DFT results

According to MACE-MPA-0 (machine-learned potential), AgMg2OH3 (P4/mmm) has a mean atomic volume of 11.7 Å3/atom.
At the LDA level, ordered Ta0.5Nb0.5N (P-6m2) (remark: doubtful: it includes the strain energy of another functional's geometry) shows a ΔE vs. Pmm2 order of 1.759 meV atom⁻¹.
According to PET-MAD-S 1.6 (machine-learned potential), In2AlSb2As (P3m1) (+2.4% biaxial strain in the (0001) plane) has a softest optical mode frequency at q = 0 (negative if unstable) of 33.60 1/cm.
According to PBEsol, ordered AgGa0.5Al0.5O2 (C2/m) has a lattice parameter along the a axis of 11.84 Å, a length of lattice vector b of 2.885 Å, a lattice parameter c of 5.085 Å, a ρ of 7.201 g/cc, an average nearest-neighbor distance ⟨dNN⟩ of 2.065 Å and an angle between the a and c axes of the conventional cell of 91.42 °.
According to PET-MAD-S 1.6 (machine-learned potential), MgRu6As2P2 (Amm2) (+2% biaxial strain in the (001) plane) has a strain-induced change in total energy of 10.69 meV atom⁻¹ and a mean in-plane stress (negative in compression) of 5.810 GPa.
At the GFN1-xTB (tight binding) level, α-Si3N4 (P31c) (-1.5% uniaxial strain along [11-20], other dimensions held) shows a conduction-band effective mass of 0.90 mₑ. Measurements on Si3N4 (amorphous) find an electron mass of 0.5 m_e (film, approximate value).
According to mBJ, alpha-quartz SiO2 (P3221) (+2% biaxial strain in the (0001) plane, other dimensions held) has a calculated band gap of 8.35 eV. As measured, unstrained SiO2 (P3121) has a band gap of 8.6 eV (XPS valence edge plus core-level electron energy loss onset).
At the rev-vdW-DF2 level, Ge2As2Te5 (P-3m1) (at 2 GPa) shows a lattice parameter along the a axis of 4.107 Å, a lattice parameter c of 16.33 Å, a ρ of 6.495 g/cc, an average nearest-neighbor distance ⟨dNN⟩ of 2.891 Å, a minimum first-shell distance around Ge of 2.927 Å and a maximum distance from Ge to its first-shell neighbors of 2.950 Å. In the lab, Ge2As2Te5 (trigonal, P-3m1) at ambient pressure shows a = 4.084, c = 17.01 Å and a density of 6.3 g/cm³ (X-ray density).